PBEsol+D3(BJ) run on indium gallium nitride (InGaN₂) (#6) finished: theoretical largest gap near EF = 0.285 eV, theoretical energy separation between the highest filled and lowest empty states = 0.285 eV [measured: In0.5Ga0.5N (alloy, wurtzite, P63mc): band gap = 1.75 eV (film, 295 K, optical absorption)]
HSE run on KPF6 (R-3), O substituting for F, 4.17% O finished: theoretical largest gap near EF = 4.466 eV, theoretical energy separation between the highest filled and lowest empty states = 3.864 eV, net spin magnetic moment per cell = 1 μ_B, max. atomic spin moment ms = 0.756 μ_B
r2SCAN0 run on stannite Cu2CdGeSe4 (I-42m), Bi substituting for Cd, 1 in 5 (remark: doubtful) finished: theoretical largest gap near EF = 1.301 eV, theoretical energy separation between the highest filled and lowest empty states = 1.301 eV [measured: undoped Cu2CdGeSe4 (stannite, I-42m): band gap = 1.29 eV (300 K, indirect)]
HSE run on In₄GaPAs₄ (#8) finished: theoretical largest gap near EF = 0.694 eV, theoretical energy separation between the highest filled and lowest empty states = 0.694 eV